First-principles data

Task: estimate the r2SCAN+U result for monoclinic YFeGe<sub>2</sub>O<sub>7</sub> in C2/m.
Answer: bulk modulus 117 GPa

Task: estimate the DFT (r2SCAN) result for orthorhombic AuSc<sub>7</sub>Hf<sub>16</sub>N<sub>16</sub> in Fmmm.
Answer: bulk modulus 169 GPa

Q: What does DFT (r2SCAN) give for Li3NiGa in R3m?
A: The bulk modulus is 46 GPa.

Task: estimate the r2SCAN+rVV10 result for monoclinic In<sub>2</sub>Se<sub>5</sub> in C2.
Answer: bulk modulus 18 GPa

Task: estimate the DFT (r2SCAN) result for delta1-MoN.
Answer: bulk modulus 371 GPa
When MoN (hexagonal delta, P63mc) is measured, the bulk modulus is 335 GPa (powder, synchrotron XRD in diamond-anvil cell).

Task: estimate the r2SCAN+rVV10 result for CrB-type SrSi in Cmcm.
Answer: bulk modulus 48 GPa

Task: estimate the DFT (r2SCAN) result for orthorhombic SrGa<sub>2</sub>B<sub>2</sub>O<sub>7</sub> in Cmcm.
Answer: bulk modulus 92 GPa

Task: estimate the r2SCAN+U result for Ga4Cr2O9 in P-3c1.
Answer: bulk modulus 235 GPa

Q: What does r2SCAN+rVV10 give for SnTaS2 in P63/mmc?
A: The bulk modulus is 84 GPa.

Q: What does DFT (r2SCAN) give for alpha-GaPO<sub>4</sub>?
A: The bulk modulus is 42 GPa.

Task: estimate the r2SCAN+rVV10 result for Cu2MgSiSe3S in Pmn21.
Answer: bulk modulus 71 GPa

Task: estimate the DFT (r2SCAN) result for Sr8Cr7O28(SeO4) in P1.
Answer: bulk modulus 61 GPa